Calculated properties

DyCuOTe (P4/nmm) was studied in r2SCAN, where its average volume per atom equals 19 Å³/atom.
Within r2SCAN, Dy2Ge2O7 (P21/c) (no spin) is found to have an average volume per atom of 12 Å³/atom.
Within r2SCAN, Rb3PdF5 (P4bm) is found to have an average volume per atom of 20 Å³/atom.
Within r2SCAN, Zr$_4$RuRh (I422) is found to have an average volume per atom of 20 Å³/atom.
Within r2SCAN, ZrPtGa (F-43m) is found to have an average volume per atom of 20 Å³/atom.
ZnAu(CN)3 (Ima2) was studied in r2SCAN, where its average volume per atom equals 23 Å³/atom.
trigonal NaSc2CF2 (P-3m1) was studied in r2SCAN, where its average volume per atom equals 13 Å³/atom.
Within vdW-DF-cx, Li2PtH2 (I4/mmm) is found to have an average volume per atom of 10 Å³/atom.
Na$_2$BaTi$_2$N$_4$ (I4$_1$/acd) was studied in r2SCAN, where its average volume per atom equals 16 Å³/atom.
Within r2SCAN+rVV10, calcium (P6$_3$/mmc) is found to have an average volume per atom of 43 Å³/atom. Experimentally, Ca (Fm-3m) has a volume of 43.93 Å³/atom (298 K, diffraction).
Within r2SCAN, Zr$_6$CoBi$_2$ (P-62m) is found to have an average volume per atom of 22 Å³/atom.
Within r2SCAN, Mg$_6$Ga$_2$Sn (P-62m) is found to have an average volume per atom of 22 Å³/atom.
Li$_4$ZnP$_2$ (R3m) was studied in r2SCAN, where its average volume per atom equals 14 Å³/atom.
Within r2SCAN+rVV10, monazite-type lead selenate is found to have an average volume per atom of 15 Å³/atom. Experimentally, PbSeO4 (P21/c) has a volume of 14.95 Å³/atom (diffraction).
Within HSE06, Ba4BN3H2 (R-3m) is found to have an average volume per atom of 23 Å³/atom.
Within r2SCAN+rVV10, CsI2O5F (Cm) is found to have an average volume per atom of 21 Å³/atom.